Crystal & Symmetry & System & observed & Method & Remark & Atomic volume [A^3/atom] \\
\hline
RuCu intermetallic & #187 & - & - & DFT (PBEsol) & - & 12.6 \\
rhombohedral Sb & #166 & - & volume = 30.14 Å³/atom (diffraction) & vdW-DF-cx & - & 31.1 \\
Heusler ZrPd2Al & Fm-3m & - & - & EAM (force field) & - & 17.9 \\
LiBGeO$_4$ & #82 & - & volume = 9.99 Å³/atom (diffraction) & DFT-LDA & - & 9.7 \\
rock-salt BaTe & Fm-3m & +2% biaxial strain in the (110) plane & unstrained BaTe (Fm-3m): volume = 42.62 Å³/atom (diffraction) & DFT-LDA & - & 41.6 \\
Nowotny–Juza LiZnAs & - & pressure: 4 GPa & - & PBEsol+U & - & 15.8 \\
InAlP2 & R-3m & - & - & GFN1-xTB (tight binding) & doubtful: it relaxed to a cell whose proportions differ from the given one's by over 8% & 18.6 \\
sodium indium selenide (NaInSe$_2$) & #166 & pressure: 2 GPa & NaInSe2 (R-3m) at ambient pressure: volume = 23.79 Å³/atom (diffraction) & DFT-LDA & - & 22.2 \\
zinc-blende SiGe & F-43m & at 1.5 GPa & - & optB86b-vdW & - & 21.2 \\
alpha-Hf & - & -2% (0001) biaxial strain & unstrained Hf (P63/mmc): volume = 22.35 Å³/atom (diffraction) & AM05 & - & 21.0 \\
rutile RuO$_2$ & - & - & volume = 10.45 Å³/atom (diffraction) & DFT (PBEsol) & - & 10.3 \\
NiMo intermetallic & #221 & - & - & SevenNet-l3i5 (machine-learned potential) & - & 13.5 \\
L12 TiPd$_3$ & #221 & -1.6% strain applied along the [001] axis & unstrained TiPd3 (Pm-3m): volume = 13.94 Å³/atom (diffraction) & SevenNet-0 (machine-learned potential) & - & 15.1 \\
β-Sn & - & - & volume = 27.05 Å³/atom (diffraction) & PBE+D3(BJ) & - & 27.1 \\
TaVAl$_6$ intermetallic & #65 & - & - & DFT (PBE) & - & 15.5 \\
rhombohedral GeTe & - & - & GeTe (Fm-3m): volume = 27.27 Å³/atom (diffraction) & r2SCAN meta-GGA & - & 27.9 \\